First-principles data

Q: What does HSE06+D3 give for monoclinic bismuth manganite [C2/c]?
A: The lattice constant a is 9.476 Å, the lattice constant b is 5.565 Å, the lattice constant c is 9.800 Å and the cell angle β is 110.99 degrees.
Experimentally, it has a = 9.552, b = 5.627, c = 9.878 Å (single crystal, 300 K, single-crystal X-ray diffraction, on the paper's own axes).

Q: What does vdW-DF2 give for Pd$_{3}$Li$_{2}$B [P4$_{3}$32]?
A: The lattice constant a is 6.989 Å.
Experimentally, it has a = 6.753 Å (filled β-Mn type).

Q: What does r2SCAN+rVV10 give for potassium ferrite [Pbca]?
A: The lattice constant a is 5.514 Å, the lattice constant b is 11.081 Å and the lattice constant c is 15.868 Å.
Experimentally, KFeO2 (Pbca) has a = 5.577, b = 11.227, c = 15.89 Å (diffraction, on the paper's own axes).

Task: estimate the vdW-DF2 result for minium (red lead).
Answer: lattice constant a 9.192 Å and lattice constant c 6.945 Å
Experimentally, it has a = 8.815, c = 6.565 Å (minium).

Task: estimate the OFR2 result for fluorite-type titanium hydride.
Answer: lattice constant a 4.382 Å
When TiH2 (Fm-3m) is measured, a = 4.454 Å (CaF2 type).

Task: estimate the OFR2 result for Ni2In-type GaPtMn.
Answer: lattice constant a 4.294 Å and lattice constant c 5.486 Å
When it is measured, a = 4.328, c = 5.576 Å (diffraction).

Q: What does r2SCAN0 give for titanium silicon carbide MAX phase?
A: The lattice constant a is 3.046 Å and the lattice constant c is 17.549 Å.
When it is measured, a = 3.06, c = 17.69 Å.

Q: What does vdW-DF2 give for Ga4SnSe7 [Pc]?
A: The lattice constant a is 7.948 Å, the lattice constant b is 6.996 Å, the lattice constant c is 13.664 Å and the cell angle β is 106.74 degrees.
In experiments on Ga4SnSe7 (Pc), a = 7.577, b = 6.666, c = 13.023 Å (293 K, X-ray diffraction, on the paper's own axes).